Simulation summary

Q: What does HSE06 hybrid DFT give for cubic La2IrPd (110) in Fm-3m (7.6 Å thick)?
A: The work function is 2.93 eV.

Task: estimate the rVV10 result for Li2PtBr6 in P-31m.
Answer: bulk modulus K 17 GPa

Q: What does r²SCAN+rVV10 give for Fe_Ni (site 4 of 4) in tetragonal Ni9Sn2Sb in P4/mmm (1 out of 36)?
A: The average DOS within approximately ±0.4 eV of the Fermi level is 0.624 states/eV per atom, the degree of spin polarisation around EF is -3.91 %, the net spin magnetization integrated over the cell is 2.177 Bohr magnetons and the maximum local spin moment is 2.786 Bohr magnetons.

Q: What does rev-vdW-DF2 give for tetragonal ZrTiPd (110) in P4/mmm (9.0 Å thick) (remark: doubtful: it includes the strain energy of another functional's geometry)?
A: The specific surface energy is 1.98 J/m².

Q: What does r²SCAN+SOC give for neutral V_S (site 2 of 3) in monoclinic NbW3S3Se5 in Pm (24-site supercell)?
A: The average DOS within approximately ±0.4 eV of the Fermi level is 0.303 states/eV per atom.

Q: What does DFT (PBEsol) give for a neutral Al-on-Nb antisite in MgNbRuAl in F-43m (32-atom cell) (remark: doubtful)?
A: The net spin magnetization integrated over the cell is 0.252 Bohr magnetons and the maximum local spin moment is 0.016 Bohr magnetons.

Q: What does DFT (PBEsol) give for neutral V_F (4-fold site) in cotunnite-type CaF2 (Ca-rich limit, 24-atom supercell)?
A: The energy of formation is 0.78 eV.

Task: estimate the DFT (PBEsol) result for neutral V_Ni (next to 4 Ni and 8 Pt) in monoclinic Pt4Ni3Ga in C2/m (32-atom host supercell, chemical potentials taken from the elemental phases).
Answer: energy of formation 1.17 eV

Task: estimate the HSE06 hybrid DFT result for N_P (site 1 of 2) in trigonal Ga6P5As in P31m (1 out of 15).
Answer: substitution energy 1.37 eV

Task: estimate the DFT-LDA result for Ni_Al in Cu2Sb-type MnAlGe in P4/nmm (1 out of 8).
Answer: average DOS within approximately ±0.4 eV of the Fermi level 0.557 states/eV per atom, degree of spin polarisation around EF -13.71 %, net spin magnetization integrated over the cell 15.09 Bohr magnetons and maximum local spin moment 1.959 Bohr magnetons

Q: What does r²SCAN+D3(BJ) give for the (110) surface of LiBaGaP2 in C2/m (7.6 Å film)?
A: The specific surface energy is 1.09 J/m².

Q: What does PBEsol+DMFT give for cubic Ca2RuH6 (111) in Fm-3m (4.1 Å thick)?
A: The largest lasting magnetic moment of any d shell in the paramagnetic regime is 0.000 Bohr magnetons and the largest instantaneous d-electron local moment is 1.188 Bohr magnetons.

Q: What does Stillinger-Weber (force field) give for tetragonal CdSe (001) in P4_2/mnm (8.6 Å thick)?
A: The specific surface energy is 0.72 J/m².

Task: estimate the N12 result for Cd_In (next to 6 Pd) in trigonal Y2PtPd3In2 in P3m1 (1 out of 8) (remark: doubtful: it includes the strain energy of another functional's geometry).
Answer: substitution energy 0.48 eV

Q: What does optB86b-vdW give for Ge substituting for Ga (site 1 of 2) in BaSrGa2Al2 in P4mm (1 in 8)?
A: The average DOS within approximately ±0.4 eV of the Fermi level is 0.395 states/eV per atom.

Task: estimate the DFT (PBEsol) result for hexagonal Zr3Rh2NiGa3 (10-10) in P-62m (12.3 Å thick).
Answer: average DOS within approximately ±0.2 eV of the Fermi level 0.683 states/eV per atom

Q: What does DFT (PBEsol) give for P substituting for Te (2-fold site) in Ga2Te3 in I41md (1 in 18) (remark: doubtful: the moment doesn't fit the electron count, so bands are partly filled on this k-mesh)?
A: The calculated widest band gap in the vicinity of the Fermi level is 0.585 eV and the calculated HOMO-LUMO energy gap ΔEHL is 0.000 eV.
In the lab, undoped Ga2Te3 (defect zincblende, F-43m) shows a band gap of 1.35 eV.

Task: estimate the DFT (PBEsol) result for neutral Sb_P (site 2 of 2) in monoclinic Ga7P2As2Sb3 in Cm (28-atom host supercell, chemical potentials taken from the elemental phases) (remark: doubtful: it relaxed to a cell whose proportions differ from the given one's by over 8%).
Answer: energy of formation 0.57 eV

Task: estimate the DFT-LDA result for tetragonal YFeCrSi2 (100) in I-4m2 (7.7 Å thick) (remark: doubtful: it includes the strain energy of another functional's geometry).
Answer: specific surface energy 2.40 J/m²

Task: estimate the r2SCAN meta-GGA result for tetragonal RaCd2P2 (100) in I4/mmm (8.5 Å thick).
Answer: CBM depth below vacuum 3.40 eV

Task: estimate the PET-OMAD-S (machine-learned potential) result for monoclinic ordered GeS0.5Te0.5 (110) in P2_1/m (16.4 Å thick).
Answer: specific surface energy 0.34 J/m²

Q: What does DFT (PBEsol) give for Ni_V in tetragonal VTaO4 in I-4m2 (1 out of 5)?
A: The average DOS within approximately ±0.4 eV of the Fermi level is 0.448 states/eV per atom, the degree of spin polarisation around EF is 59.31 %, the net spin magnetization integrated over the cell is 8.194 Bohr magnetons and the maximum local spin moment is 1.331 Bohr magnetons.

Task: estimate the HSE06 hybrid DFT result for hexagonal Ta4C2SbAs (11-20) in P-6m2 (5.0 Å thick).
Answer: average DOS within approximately ±0.2 eV of the Fermi level 0.400 states/eV per atom

Task: estimate the r2SCAN meta-GGA result for neutral V_Ag (10-fold site) in monoclinic SrAg8Ga4 in C2/m (26-atom host supercell, chemical potentials taken from the elemental phases).
Answer: energy of formation 0.55 eV

Task: estimate the HSE06 hybrid DFT result for rhombohedral Y4Sc3InN8 in R3m.
Answer: calculated widest band gap in the vicinity of the Fermi level 1.296 eV and calculated HOMO-LUMO energy gap ΔEHL 1.296 eV

Q: What does r2SCAN meta-GGA give for triclinic Lu4Hf3O12 in P-1?
A: The calculated lowest direct bandgap is 5.041 eV.

Task: estimate the TM result for Sb_As (next to 3 Hf and 3 Y) in rhombohedral Y5Hf3As8 in R-3m (1 out of 16).
Answer: average DOS within approximately ±0.4 eV of the Fermi level 0.320 states/eV per atom

Q: What does HSE06 hybrid DFT give for the (100) surface of TiCu4 in Pnma (6.7 Å film)?
A: The calculated VBM–CBM gap is 0.00 eV.

Task: estimate the HISS result for a vanadium dopant on a Cu site (site 1 of 2) in orthorhombic Cu3PSe4 in Pmn2_1 (1 out of 12).
Answer: calculated widest band gap in the vicinity of the Fermi level 1.328 eV and calculated HOMO-LUMO energy gap ΔEHL 1.328 eV
As measured, Cu3PSe4 (Pmn21) has an optical gap of 1.4 eV (at room temperature, by diffuse reflectance, on a powder).

Q: What does r2SCAN meta-GGA give for monoclinic Sn2GeSi2C in Cm?
A: The average DOS within approximately ±0.4 eV of the Fermi level is 0.140 states/eV per atom.

Q: What does SCAN give for a 2D form of monoclinic ordered SnS0.25Se1.75 in Cm (2L)?
A: The harmonic mean of the directional hole effective masses is 0.347 m0.

Task: estimate the r2SCAN meta-GGA result for Ni_Co in cubic TiCo in Pm-3m (1 out of 16) (remark: doubtful).
Answer: average DOS within approximately ±0.4 eV of the Fermi level 0.664 states/eV per atom, degree of spin polarisation around EF 50.14 %, net spin magnetization integrated over the cell 11.88 Bohr magnetons and maximum local spin moment 1.403 Bohr magnetons